Simulation summary

Hf₆CN₃ (space group Pm, No. 6), +0.75% biaxial strain in the (100) plane; DFT (r2SCAN); lattice parameter a: 5.561 Å; unit cell dimension b: 3.245 Å; unit-cell edge length c: 8.059 Å; mass density: 13.21 g/cc; avg. NN distance r_NN: 2.265 Å; minimum distance from Hf to its nearest neighbors: 2.254 Å
TiRh₃Al₆ intermetallic (space group Amm2, No. 38), at 5 GPa; DFT (PBEsol); lattice parameter a: 4.323 Å; unit cell dimension b: 4.335 Å; unit-cell edge length c: 14.61 Å; mass density: 6.289 g/cc; avg. NN distance r_NN: 2.553 Å; mean distance d_avg of the 14 nearest atoms from the Rh site: 2.780 Å
λ-MnO₂, spins alternating (001) planes; DFT (PBEsol); lattice parameter a: 7.987 Å; mass density: 4.533 g/cc; avg. NN distance r_NN: 1.895 Å; vs lab value: MnO2 (phase not stated): density 5.03 g/cm³ (synthetic); MnO2 (λ, Fd-3m): a = 8.03 Å (powder, X-ray diffraction)
SnHgSeTe (space group Pmm2, No. 25), +4.5% uniaxial strain along [010]; DFT (r2SCAN); lattice parameter a: 4.410 Å; unit cell dimension b: 6.029 Å; unit-cell edge length c: 4.435 Å; mass density: 7.404 g/cc; avg. NN distance r_NN: 2.867 Å; longest Se–neighbour distance in the first coordination sphere: 3.015 Å
TlInBi2F8 (space group Cm), +0.5% uniaxial strain along [100]; DFT (PBE); lattice parameter a: 8.098 Å; unit cell dimension b: 8.133 Å; unit-cell edge length c: 8.163 Å; mass density: 5.492 g/cc; avg. NN distance r_NN: 2.302 Å; minimum distance from F to its nearest neighbors: 2.167 Å
Cu₂SnS₃ (copper tin sulfide) (space group Cc, No. 9); DFT (r2SCAN); lattice parameter a: 6.642 Å; unit cell dimension b: 11.50 Å; unit-cell edge length c: 6.664 Å; mass density: 4.739 g/cc; avg. NN distance r_NN: 2.313 Å; β (conventional cell): 109.7 °; vs lab value: a = 6.65, b = 11.53, c = 6.66 Å (powder, on the paper's own axes), density 4.708 g/cm³ (monoclinic, X-ray density)
ZnO (zinc oxide) (space group F4̄3m, No. 216); PBE+D3(BJ); lattice parameter a: 4.586 Å; mass density: 5.605 g/cc; avg. NN distance r_NN: 1.986 Å; shortest Zn nearest-neighbor distance: 1.986 Å; vs lab value: a = 4.463 Å (zinc blende); ZnO (P63mc): density 5.66 g/cm³ (300 K)
ordered Ta₀.₅Nb₀.₅N (space group P2/m, No. 10); DFT-LDA; lattice parameter a: 5.349 Å; unit cell dimension b: 3.082 Å; unit-cell edge length c: 7.542 Å; mass density: 12.09 g/cc; avg. NN distance r_NN: 2.153 Å; β (conventional cell): 90.03 °
HfTi7Si8 (space group Pm), -0.5% uniaxial strain along [010]; DFT (r2SCAN); lattice parameter a: 8.256 Å; unit cell dimension b: 3.634 Å; unit-cell edge length c: 8.292 Å; mass density: 5.106 g/cc; avg. NN distance r_NN: 2.483 Å; minimum distance from Hf to its nearest neighbors: 2.624 Å
cubic perovskite SrSnO₃, +1% uniaxial strain along [111]; DFT (PBE); lattice parameter a: 4.119 Å; mass density: 6.045 g/cc; avg. NN distance r_NN: 2.227 Å; minimum distance from Sr to its nearest neighbors: 2.900 Å; longest Sr–neighbour distance in the first coordination sphere: 2.925 Å; avg. transverse strain ε_T: -0.259 %; vs lab value: unstrained SrSnO3 (perovskite, Pnma): density 6.434 g/cm³ (from unit-cell volume)
LaTaO4 (space group I-4m2), +0.5% uniaxial strain along [110]; DFT (PBEsol); lattice parameter a: 4.024 Å; unit-cell edge length c: 11.88 Å; mass density: 6.627 g/cc; avg. NN distance r_NN: 2.035 Å; minimum distance from O to its nearest neighbors: 1.971 Å; longest O–neighbour distance in the first coordination sphere: 2.025 Å
hexagonal GeSb₄Te₇ (space group P3̄m1, No. 164), -1.6% biaxial strain in the (0001) plane; rVV10; lattice parameter a: 4.308 Å; unit-cell edge length c: 24.36 Å; mass density: 6.163 g/cc; avg. NN distance r_NN: 3.055 Å; minimum distance from Sb to its nearest neighbors: 3.039 Å; longest Sb–neighbour distance in the first coordination sphere: 3.235 Å; vs lab value: unstrained GeSb4Te7 (trigonal, P-3m1): a = 4.25, c = 23.852 Å, density 6.503 g/cm³ (calculated from lattice parameters)
Pb2AlNbO6 (space group Pmm2), +1.5% biaxial strain in the (001) plane; DFT-LDA; lattice parameter a: 3.961 Å; unit cell dimension b: 7.854 Å; unit-cell edge length c: 3.888 Å; mass density: 8.653 g/cc; avg. NN distance r_NN: 2.048 Å; minimum distance from Al to its nearest neighbors: 1.921 Å
PdPb₄ intermetallic (space group Ccce, No. 68), -0.5% uniaxial strain along [010]; DFT (PBEsol); lattice parameter a: 6.698 Å; unit cell dimension b: 12.13 Å; unit-cell edge length c: 6.607 Å; mass density: 11.57 g/cc; avg. NN distance r_NN: 2.864 Å; minimum distance from Pd to its nearest neighbors: 2.864 Å
ZrTi3Si4 (space group Pm); DFT (PBEsol); lattice parameter a: 5.056 Å; unit cell dimension b: 3.660 Å; unit-cell edge length c: 6.596 Å; mass density: 4.722 g/cc; avg. NN distance r_NN: 2.498 Å; β (conventional cell): 90.67 °
Hg3SO6 (space group P3121), -1.2% biaxial strain in the (0001) plane; r2SCAN+D3(BJ); lattice parameter a: 7.012 Å; unit-cell edge length c: 10.15 Å; mass density: 8.413 g/cc; avg. NN distance r_NN: 1.783 Å; minimum distance from O to its nearest neighbors: 1.472 Å; longest O–neighbour distance in the first coordination sphere: 2.123 Å; vs lab value: unstrained Hg3SO6 (P3121): density 8.52 g/cm³ (X-ray); unstrained Hg3SO6 (trigonal, P3121): a = 7.049 Å